DFT results

We ran r2SCAN on a neutral Cu interstitial in CaAgF3 [R3c] (30-atom cell) and found that its theoretical largest E_g near the Fermi energy is 1.579 eV and its theoretical highest occupied to lowest unoccupied eigenvalue gap is 0.000 eV. We ran PBEsol on the point defect Al_{Ga} in Ga2SSe2 [I41md, no. 109] (1 in 12) and found that its theoretical largest E_g near the Fermi energy is 1.797 eV and its theoretical highest occupied to lowest unoccupied eigenvalue gap is 1.797 eV. We ran DSH on a neutral Ga vacancy (site 2 of 2) in In2Ga3N5 [Imm2] (30-atom cell) (remark: doubtful) and found that its theoretical largest E_g near the Fermi energy is 1.567 eV and its theoretical highest occupied to lowest unoccupied eigenvalue gap is 1.567 eV. When In2Ga3N5 (alloy, P63mc) is measured, the band gap is 2.05 eV (film, optical transmission). When the point defect Sr_{Ba} in BaTeS3 [Pnma, no. 62] (1 in 8) is calculated with HSE06, the theoretical largest E_g near the Fermi energy is 2.733 eV and the theoretical highest occupied to lowest unoccupied eigenvalue gap is 2.733 eV. When Rh substituting for Ti in ramsdellite TiO2 [Pnma] (1 in 8) is calculated with DD-RSH-CAM (remark: doubtful), the theoretical largest E_g near the Fermi energy is 3.203 eV. In the lab, undoped TiO2 (I41/amd) shows a band gap of 3.4 eV. We ran HSE06 on Ga4AlBP6 [P3m1, no. 156] and found that its theoretical largest E_g near the Fermi energy is 1.510 eV and its theoretical highest occupied to lowest unoccupied eigenvalue gap is 1.510 eV. We ran WC on hexagonal lanthanum oxide and found that its theoretical largest E_g near the Fermi energy is 3.784 eV and its theoretical highest occupied to lowest unoccupied eigenvalue gap is 3.784 eV. Measurements on it find a band gap of 5.5 eV (optical edge). When CuGaCl2I2 [P1] is calculated with DD-r2SCANH, the theoretical largest E_g near the Fermi energy is 4.962 eV and the theoretical highest occupied to lowest unoccupied eigenvalue gap is 4.962 eV. When the point defect Zn_{In} (site 1 of 4) in In4Ga4Se7Te [P1, no. 1] (1 in 8) is calculated with HSE06+D3(BJ), the theoretical largest E_g near the Fermi energy is 0.607 eV and the theoretical highest occupied to lowest unoccupied eigenvalue gap is 0.000 eV. We ran HSE06 on the point defect Sn_{Ge}^{0} in Hf2SnGeO8 [Cmm2, no. 35] (48-atom cell) and found that its theoretical largest E_g near the Fermi energy is 4.518 eV and its theoretical highest occupied to lowest unoccupied eigenvalue gap is 4.518 eV. When the point defect Mg_{Ni} (site 1 of 2) in alpha-nickel molybdate [C2/m, no. 12] (1 in 4) is calculated with HSE06, the theoretical largest E_g near the Fermi energy is 4.000 eV, the theoretical highest occupied to lowest unoccupied eigenvalue gap is 4.000 eV, the total magnetization of the cell is 6 μB and the maximum atom-resolved spin moment is 1.682 μB. Measurements on undoped NiMoO4 (monoclinic alpha-NiMoO4, C2/m) find a band gap of 2.35 eV (powder, UV-Vis absorption). When the point defect Fe_{Si} in high-pressure clinoenstatite (magnesium metasilicate) [C2/c, no. 15] (12.5% Fe) is calculated with optPBE-vdW (remark: doubtful), the theoretical largest E_g near the Fermi energy is 2.103 eV. Experimentally, undoped MgSiO3 (enstatite, Pbca) has a band gap of 8.8 eV (300 K, normal-incidence specular reflectance).